Calculated properties

| crystal | symmetry | system | functional | remark | result | expt. |
|---|---|---|---|---|---|---|
| triclinic RuLaBa2O6 | P-1, No. 2 | substitutional S on the O site (site 1 of 3), 1 in 24 | hybrid DFT (HSE06) | not the ground state | calculated widest gap near the Fermi level 2.004 eV; calculated gap between filled and empty levels 2.004 eV; net spin moment of the cell 12 μB; largest spin moment on one atom 1.863 μB | - |
| CdZn2Se2Te | P3m1 | neutral Zn vacancy (next to 1 Se and 3 Te), 24-atom cell | DFT-PBEsol | - | calculated widest gap near the Fermi level 0.592 eV; calculated gap between filled and empty levels 0.000 eV | - |
| tetragonal K2TeBr4I2 | I4/m, No. 87 | neutral vacancy on the K sublattice, 36-atom cell | hybrid DFT (HSE06) | - | calculated widest gap near the Fermi level 2.107 eV; largest spin moment on one atom 0.056 μB | - |
| tetragonal Ga3PAsSb | P-4m2, No. 115 | neutral P interstitial, 24-atom cell | hybrid DFT (HSE06) | - | calculated widest gap near the Fermi level 0.371 eV; calculated gap between filled and empty levels 0.000 eV | - |
| α-P3N5 | C2/c, No. 15 | substitutional Se on the N site (site 2 of 3), 1 in 20 | PBE0 | - | calculated widest gap near the Fermi level 1.928 eV; calculated gap between filled and empty levels 1.733 eV; net spin moment of the cell 1 μB; largest spin moment on one atom 0.105 μB | P3N5 (amorphous): optical gap = 5.1 eV (film, approximate value) |
| orthorhombic AlCaB3O7 | Cmme, No. 67 | substitutional Zn on the Al site, 1 in 4 | hybrid DFT (HSE06) | - | calculated widest gap near the Fermi level 5.768 eV; calculated gap between filled and empty levels 1.157 eV; net spin moment of the cell 1 μB; largest spin moment on one atom 0.213 μB | - |
| Ba2WO5 | Pnma | Mg substituting for W, 1 in 4 | r²SCAN+rVV10 | - | calculated widest gap near the Fermi level 1.346 eV; calculated gap between filled and empty levels 0.000 eV | undoped Ba2WO5 (Pnma): band gap = 3.9 eV (powder, UV-vis diffuse reflectance) |
| tetragonal Li2KSbSe4 | I-42m, No. 121 | - | DFT (LDA) | - | calculated widest gap near the Fermi level 1.185 eV; calculated gap between filled and empty levels 1.185 eV | - |